Calculated properties

| Compound | Space group | Case | Method | Remark | Result | expt. |
|---|---|---|---|---|---|---|
| KAuBr3 | - | (100) film, about 11 Å thick (on the ordered crystal's own axes), with I for the outermost Br | DFT-HSE06 | - | theoretical smallest valence-to-conduction band gap at the same k-point 0.988 eV | - |
| Hg2 Mg1 S3 | Imm2 | (0 1 0) facet, t_film = 12.3 Å | DFT-PBEsol | - | theoretical smallest valence-to-conduction band gap at the same k-point 1.104 eV | - |
| Ge1 Sb2 Se1 Te3 | Pm | sheet, 1 layer thick | rev-vdW-DF2 | - | theoretical smallest valence-to-conduction band gap at the same k-point 0.639 eV | - |
| B1 Ga4 P4 Sb1 | R3m | (11-20) facet, t_film = 7.6 Å | r²SCAN+D4 | - | theoretical smallest valence-to-conduction band gap at the same k-point 0.826 eV | - |
| Cs2PoI6 | Fm-3m | (111) surface, 6.8 Å film | DFT-r2SCAN | - | theoretical smallest valence-to-conduction band gap at the same k-point 2.238 eV | - |
| Ge2 Sb2 Se1 Te4 | Cm | (0 1 0) facet, t_film = 8.9 Å | DFT-HSE06 | - | theoretical smallest valence-to-conduction band gap at the same k-point 0.530 eV | Ge2 Sb2 Se1 Te4 (alloy, R-3m): band gap 0.59 eV (film, FTIR reflectance and ellipsometry) |
| I2 Sr1 | R-3m | - | HSE06+D3 | - | theoretical smallest valence-to-conduction band gap at the same k-point 4.968 eV; orientationally averaged effective hole mass (harmonic average) 0.887 m0 | - |
| RaGaAs | P3m1 | (11-20) surface, 8.7 Å film | HISS | - | theoretical smallest valence-to-conduction band gap at the same k-point 1.059 eV | - |
| Al2 Ga2 N1 P3 | P3m1 | (11-20) facet, t_film = 3.7 Å | DFT-HSE06 | - | theoretical smallest valence-to-conduction band gap at the same k-point 3.300 eV | - |
| Cs1 H1 Na1 P1 | P3m1 | (11-20) facet, t_film = 5.1 Å | DFT-r2SCAN | - | theoretical smallest valence-to-conduction band gap at the same k-point 0.668 eV | - |
| BaScAuTe3 | P21/m | (001) surface, 9.6 Å film | rev-vdW-DF2 | - | theoretical smallest valence-to-conduction band gap at the same k-point 0.728 eV | - |
| H1 I1 O1 Pb1 | Pnma | (0 1 0) facet, t_film = 4.2 Å | DFT-PBEsol | - | theoretical smallest valence-to-conduction band gap at the same k-point 2.634 eV | - |
| ordered Mg0.5Hg0.5Te | I-42d | (1 1 0) facet, t_film = 11.4 Å | DFT-HSE06 | - | theoretical smallest valence-to-conduction band gap at the same k-point 2.084 eV | - |
| As2S2Se | P21/c | - | rVV10 | doubtful: it relaxed to a cell whose proportions differ from the given one's by over 8% | theoretical smallest valence-to-conduction band gap at the same k-point 1.078 eV | - |
| B1 Ca1 N3 Sr2 | P4/mmm | (1 1 0) facet, t_film = 10.4 Å | DFT-HSE06 | - | theoretical smallest valence-to-conduction band gap at the same k-point 1.685 eV | - |
| Ge3 O8 Zn2 | C2/m | (1 0 0) facet, t_film = 4.8 Å | HISS | - | theoretical smallest valence-to-conduction band gap at the same k-point 5.686 eV | - |
| Ga2 In1 Te3 | C2/m | - | rev-vdW-DF2 | - | theoretical smallest valence-to-conduction band gap at the same k-point 0.657 eV | - |
| chalcopyrite LiAlTe2 | - | (1 1 0) facet, t_film = 11.2 Å | DFT-PBEsol | - | theoretical smallest valence-to-conduction band gap at the same k-point 2.109 eV | - |
| CsAgBr2 | - | (100) film, about 10 Å thick, with Cu for the outermost Ag | DFT-r2SCAN | - | theoretical smallest valence-to-conduction band gap at the same k-point 2.482 eV | - |
| ordered Cd0.4Zn0.6S0.2Se0.8 | C2 | (1 0 0) facet, t_film = 9.1 Å | HISS | - | theoretical smallest valence-to-conduction band gap at the same k-point 2.331 eV | - |
| ordered Sn0.5Ge0.25Si0.25 | Pm | (0 1 0) facet, H-terminated 14.8 Å slab | DFT-HSE06 | - | theoretical smallest valence-to-conduction band gap at the same k-point 1.153 eV | - |
| ordered PbSe0.5Te0.5 | C2/m | (0 1 0) facet, t_film = 17.8 Å | DFT-r2SCAN | - | theoretical smallest valence-to-conduction band gap at the same k-point 1.073 eV | bulk PbSe0.5Te0.5 (alloy, Fm-3m): band gap 0.3 eV (300 K, optical gap) |
| Br5 Na3 Tl2 | C2/m | (1 0 0) facet, t_film = 6.3 Å | DFT-PBEsol | - | theoretical smallest valence-to-conduction band gap at the same k-point 3.083 eV | - |
| LaYGeSe | R3m | (11-20) surface, 8.4 Å film | DFT-HSE06 | doubtful: the gap is so narrow that the bands may be crossed or inverted | theoretical smallest valence-to-conduction band gap at the same k-point 0.349 eV | - |